F₁₂Fe₅Na in Cmmm, orthorhombic / PBE+U / unit-cell edge length a 6.826 angstrom / b lattice parameter 6.913 angstrom / unit-cell parameter c 9.821 angstrom
cubic LaAlO3 in Pm-3m / GGA-PBE / unit-cell edge length a 3.819 angstrom / density ρ 6.374 g/cm^3 / ⟨d_NN⟩ 2.068 angstrom; vs expt.: a = 3.792 Å (cubic, cubic cell); LaAlO3 (perovskite, R-3c): density = 6.532 g/cm³ (from unit-cell volume)
Ge₄PbSi₄Sn₃ in Cm, monoclinic / r²SCAN / unit-cell edge length a 13.82 angstrom / b lattice parameter 4.179 angstrom / unit-cell parameter c 11.89 angstrom / density ρ 5.167 g/cm^3 / ⟨d_NN⟩ 2.473 angstrom / β angle of the conventional unit cell 115.3 deg
AlGaIn₂O₆ in P-6m2, hexagonal / GGA-PBEsol / unit-cell edge length a 3.292 angstrom / unit-cell parameter c 11.97 angstrom / density ρ 6.243 g/cm^3 / ⟨d_NN⟩ 1.963 angstrom
CaCo₄O₈ in R-3m, rhombohedral, under uniaxial strain of +2% in the [0001] direction / GGA-PBEsol / unit-cell edge length a 5.569 angstrom / unit-cell parameter c 16.52 angstrom / density ρ 4.536 g/cm^3 / ⟨d_NN⟩ 1.909 angstrom / minimum first-shell distance around O 1.855 angstrom / longest O bond length in the first coordination shell 1.885 angstrom
O₉Sr₃Ti₂Zr in P4/mmm, tetragonal / r²SCAN / unit-cell edge length a 4.011 angstrom / unit-cell parameter c 11.94 angstrom / density ρ 5.133 g/cm^3 / ⟨d_NN⟩ 2.130 angstrom / minimum first-shell distance around Ti 1.917 angstrom / longest Ti bond length in the first coordination shell 2.006 angstrom
BaO₆SrZr₂ in P4/mmm, tetragonal, ε_biax = -1.5% in the (001) plane / GGA-PBEsol / unit-cell edge length a 4.095 angstrom / unit-cell parameter c 8.377 angstrom / density ρ 5.950 g/cm^3 / ⟨d_NN⟩ 2.226 angstrom / minimum first-shell distance around Sr 2.887 angstrom / longest Sr bond length in the first coordination shell 2.896 angstrom
HfS₄Sn in Cmmm, orthorhombic, ε_biax = -0.8% in the (001) plane / r²SCAN / unit-cell edge length a 8.429 angstrom / b lattice parameter 8.553 angstrom / unit-cell parameter c 3.763 angstrom / density ρ 5.209 g/cm^3 / ⟨d_NN⟩ 2.506 angstrom / minimum first-shell distance around S 2.502 angstrom
HfSiO4 in F-43m / GGA-PBEsol / unit-cell edge length a 8.200 angstrom / density ρ 3.259 g/cm^3 / ⟨d_NN⟩ 1.677 angstrom; vs expt.: HfSiO4 (hafnon, zircon type, I41/amd): density = 7 g/cm³
SiGe5 in I-4m2, at 3 GPa / GGA-PBEsol / unit-cell edge length a 3.947 angstrom / unit-cell parameter c 16.65 angstrom / density ρ 5.009 g/cm^3 / ⟨d_NN⟩ 2.406 angstrom / minimum first-shell distance around Ge 2.389 angstrom / longest Ge bond length in the first coordination shell 2.426 angstrom
Ge2Bi2Te5 in Cm, -0.8% biaxial strain in the (001) plane / GGA-PBEsol / unit-cell edge length a 13.44 angstrom / b lattice parameter 6.049 angstrom / unit-cell parameter c 9.524 angstrom / density ρ 7.160 g/cm^3 / ⟨d_NN⟩ 2.868 angstrom / minimum first-shell distance around Ge 2.740 angstrom; vs expt.: unstrained Ge2Bi2Te5 (trigonal, P-3m1): density = 7.28 g/cm³ (87 K, calculated from lattice parameters)
AuCuSn₂ in P-6m2, hexagonal, under uniaxial strain of -3% in the [1-100] direction / GGA-PBEsol / unit-cell edge length a 4.155 angstrom / unit-cell parameter c 10.56 angstrom / density ρ 10.23 g/cm^3 / ⟨d_NN⟩ 2.629 angstrom / minimum first-shell distance around Au 2.628 angstrom / longest Au bond length in the first coordination shell 2.858 angstrom
wurtzite InN in P63mc, -1.5% biaxial strain in the (11-20) plane / GGA-PBEsol / unit-cell edge length a 3.512 angstrom / unit-cell parameter c 5.630 angstrom / density ρ 7.012 g/cm^3 / ⟨d_NN⟩ 2.145 angstrom / minimum first-shell distance around In 2.145 angstrom / longest In bond length in the first coordination shell 2.153 angstrom; vs expt.: unstrained InN (P63mc): a = 3.533, c = 5.692 Å; unstrained InN (wurtzite, P63mc): density = 6.88 g/cm³ (300 K)
Mo₃S₈W in Imm2, orthorhombic, ε_biax = -2% in the (010) plane / PBE+D3(BJ) / unit-cell edge length a 3.087 angstrom / b lattice parameter 24.33 angstrom / unit-cell parameter c 5.347 angstrom / density ρ 6.022 g/cm^3 / ⟨d_NN⟩ 2.388 angstrom / minimum first-shell distance around S 2.386 angstrom
Al₄NiRu in I4/mmm, tetragonal, ε_biax = -1.5% in the (001) plane / GGA-PBEsol / unit-cell edge length a 5.840 angstrom / unit-cell parameter c 5.449 angstrom / density ρ 4.785 g/cm^3 / ⟨d_NN⟩ 2.473 angstrom / minimum first-shell distance around Ni 2.473 angstrom / longest Ni bond length in the first coordination shell 2.724 angstrom
AlGaO₃ in Cm, monoclinic, ε_biax = -0.8% in the (001) plane / GGA-PBE / unit-cell edge length a 12.09 angstrom / b lattice parameter 2.987 angstrom / unit-cell parameter c 5.817 angstrom / density ρ 4.712 g/cm^3 / ⟨d_NN⟩ 1.838 angstrom / minimum first-shell distance around Ga 1.836 angstrom
Cl₄Nb in C2/m, monoclinic, at 2 GPa / PBE+D3(BJ) / unit-cell edge length a 11.26 angstrom / b lattice parameter 6.719 angstrom / unit-cell parameter c 7.957 angstrom / density ρ 3.499 g/cm^3 / ⟨d_NN⟩ 2.366 angstrom / minimum first-shell distance around Cl 2.301 angstrom; vs expt.: Cl4Nb (C2/m): b = 6.823 Å (X-ray diffraction, on the paper's own axes); Cl4Nb (monoclinic, C2/m) at ambient pressure: density = 3.2 g/cm³ (298 K)
AgCrNaO₃ in Fddd, orthorhombic / PBE+U / unit-cell edge length a 6.177 angstrom / b lattice parameter 9.592 angstrom / unit-cell parameter c 18.72 angstrom
BiS₃Sb in R3m, rhombohedral, under uniaxial strain of +3% in the [1-100] direction / PBE+D3(BJ) / unit-cell edge length a 4.026 angstrom / unit-cell parameter c 26.92 angstrom / density ρ 5.737 g/cm^3 / ⟨d_NN⟩ 2.732 angstrom / minimum first-shell distance around S 2.663 angstrom / longest S bond length in the first coordination shell 2.971 angstrom
Co₂Ru₂TaTi in Imm2, orthorhombic, ε_biax = -4.5% in the (010) plane / r²SCAN / unit-cell edge length a 4.554 angstrom / b lattice parameter 5.219 angstrom / unit-cell parameter c 6.606 angstrom / density ρ 11.61 g/cm^3 / ⟨d_NN⟩ 2.440 angstrom / minimum first-shell distance around Ru 2.379 angstrom
CoCuSi2 in Pmc21 / GGA-PBEsol / unit-cell edge length a 3.326 angstrom / b lattice parameter 5.646 angstrom / unit-cell parameter c 5.179 angstrom / density ρ 6.100 g/cm^3 / ⟨d_NN⟩ 2.276 angstrom / minimum first-shell distance around Si 2.240 angstrom
orthorhombic perovskite BaO₃Ti / GGA-PBE / unit-cell edge length a 3.977 angstrom / b lattice parameter 5.798 angstrom / unit-cell parameter c 5.851 angstrom / density ρ 5.740 g/cm^3 / ⟨d_NN⟩ 2.066 angstrom / minimum first-shell distance around Ti 1.846 angstrom; vs expt.: a = 3.99, b = 5.669, c = 5.682 Å (diffraction, on the paper's own axes); BaO3Ti (phase not stated): density = 6.017 g/cm³ (annealed commercial powder, X-ray diffraction)
LiNbO3-type MnO₃Sn, ε_biax = +2% in the (0001) plane / GGA-PBEsol / unit-cell edge length a 5.470 angstrom / unit-cell parameter c 13.77 angstrom / density ρ 6.188 g/cm^3 / ⟨d_NN⟩ 2.077 angstrom / minimum first-shell distance around Sn 2.075 angstrom / longest Sn bond length in the first coordination shell 2.144 angstrom
S₃Sb₄Se₃ in Pm, monoclinic, ε_biax = -1.2% in the (001) plane / PBE+D3(BJ) / unit-cell edge length a 11.00 angstrom / b lattice parameter 3.868 angstrom / unit-cell parameter c 11.54 angstrom / density ρ 5.550 g/cm^3 / ⟨d_NN⟩ 2.615 angstrom / minimum first-shell distance around Sb 2.506 angstrom
Cd₂LaN₄Ta in I-4m2, tetragonal / GGA-PBEsol / unit-cell edge length a 4.530 angstrom / unit-cell parameter c 10.90 angstrom / density ρ 8.919 g/cm^3 / ⟨d_NN⟩ 2.207 angstrom / minimum first-shell distance around La 2.366 angstrom / longest La bond length in the first coordination shell 2.655 angstrom
HgMn₂Sn₂ in Cmce, orthorhombic / GGA-PBE / unit-cell edge length a 5.815 angstrom / b lattice parameter 20.10 angstrom / unit-cell parameter c 6.641 angstrom
PdS₃SeW in P3m1, trigonal, at 3 GPa / rev-vdW-DF2 / unit-cell edge length a 3.353 angstrom / unit-cell parameter c 11.10 angstrom / density ρ 7.151 g/cm^3 / ⟨d_NN⟩ 2.425 angstrom / average of the 6 shortest interatomic distances from the Pd site 2.426 angstrom
CdGaInO₄ in R3m, rhombohedral, at 7.5 GPa / GGA-PBEsol / unit-cell edge length a 3.322 angstrom / unit-cell parameter c 26.77 angstrom / density ρ 7.030 g/cm^3 / ⟨d_NN⟩ 2.007 angstrom / average of the 5 shortest interatomic distances from the Ga site 1.920 angstrom
ZrTi4N5 in R-3m, +1.6% biaxial strain in the (10-10) plane / GGA-PBE / unit-cell edge length a 3.046 angstrom / unit-cell parameter c 38.05 angstrom / density ρ 5.674 g/cm^3 / ⟨d_NN⟩ 2.147 angstrom / minimum first-shell distance around Zr 2.265 angstrom / longest Zr bond length in the first coordination shell 2.280 angstrom
PtNiSi2 in Pmc21, -2.4% biaxial strain in the (100) plane / GGA-PBE / unit-cell edge length a 3.566 angstrom / b lattice parameter 5.722 angstrom / unit-cell parameter c 5.280 angstrom / density ρ 9.555 g/cm^3 / ⟨d_NN⟩ 2.322 angstrom / minimum first-shell distance around Pt 2.384 angstrom
MgInP2C2 in Pmm2 / GGA-PBEsol / unit-cell edge length a 2.589 angstrom / b lattice parameter 5.387 angstrom / unit-cell parameter c 7.135 angstrom / density ρ 3.756 g/cm^3 / ⟨d_NN⟩ 1.955 angstrom
Cs₂GeMn₃P₄ in C222, orthorhombic / GGA-PBE / unit-cell edge length a 5.610 angstrom / b lattice parameter 14.92 angstrom / unit-cell parameter c 5.605 angstrom